When YNi2Al (P4/mmm) is calculated with mBEEF, the electronic density of states near the Fermi level (within about 0.2 eV) is 0.580 states/eV per atom and the Fermi-surface average of v_F is 4.805 10⁵ m/s.
We ran r2SCAN on Hf5Au (Cmmm) and found that its electronic density of states near the Fermi level (within about 0.2 eV) is 1.077 states/eV per atom.
We ran HSE06 on InGaAl2N4 (R-3m) and found that its calculated min. direct gap is 3.816 eV.
When BaCa3MgTe5 (Cm) is calculated with PBEsol (remark: doubtful), the average electron effective mass is 0.35 m₀.
When CoNi3Pd2 (P2/m) is calculated with PBEsol+DMFT, the largest lasting magnetic moment of any d shell in the paramagnetic regime is 1.642 μ_B, the max. instantaneous d moment is 1.901 μ_B and the m*/m_band is 3.554.
In the lab, LiTaO3 (R3c) shows a shear modulus of 92.02 GPa (trigonal, 298 K, Hill average of single-crystal elastic constants), a Young's modulus of 200 GPa (approximate value), a C11 of 228 GPa (single crystal, 298 K, constant field), a C12 of 47 GPa (trigonal, single crystal, constant electric field), a C13 of 79 GPa and a C33 of 278.1 GPa (single crystal, 298 K, constant field). When ferroelectric lithium tantalate is calculated with PET-OMAD-S (machine-learned potential), the G_H is 89.33 GPa, the polycrystalline Young's modulus (Hill) is 217.4 GPa, the elastic constant C11 is 229.5 GPa, the elastic constant C12 is 51.26 GPa, the elastic constant C13 is 83.38 GPa and the elastic constant C33 is 266.6 GPa.
We ran r2SCAN on Ba2InO3Br (P4/nmm) and found that its lattice parameter a is 4.261 angstrom, its c-axis lattice parameter is 15.61 angstrom, its mass per unit volume is 6.064 g/cm3, its average nearest-neighbor distance ⟨d_NN⟩ is 2.437 angstrom, its d_min(In–first shell) is 2.087 angstrom and its distance from indium to the furthest atom in its first coordination sphere is 2.159 angstrom.
When MgZnO2 (alloy, P63mc) is measured, the band gap is 4.5 eV (film). We ran HSE06 on MgZnO2 (I4_1/amd) (-2.25% biaxial strain in the (001) plane, other dimensions held) and found that its calculated energy band gap is 3.86 eV.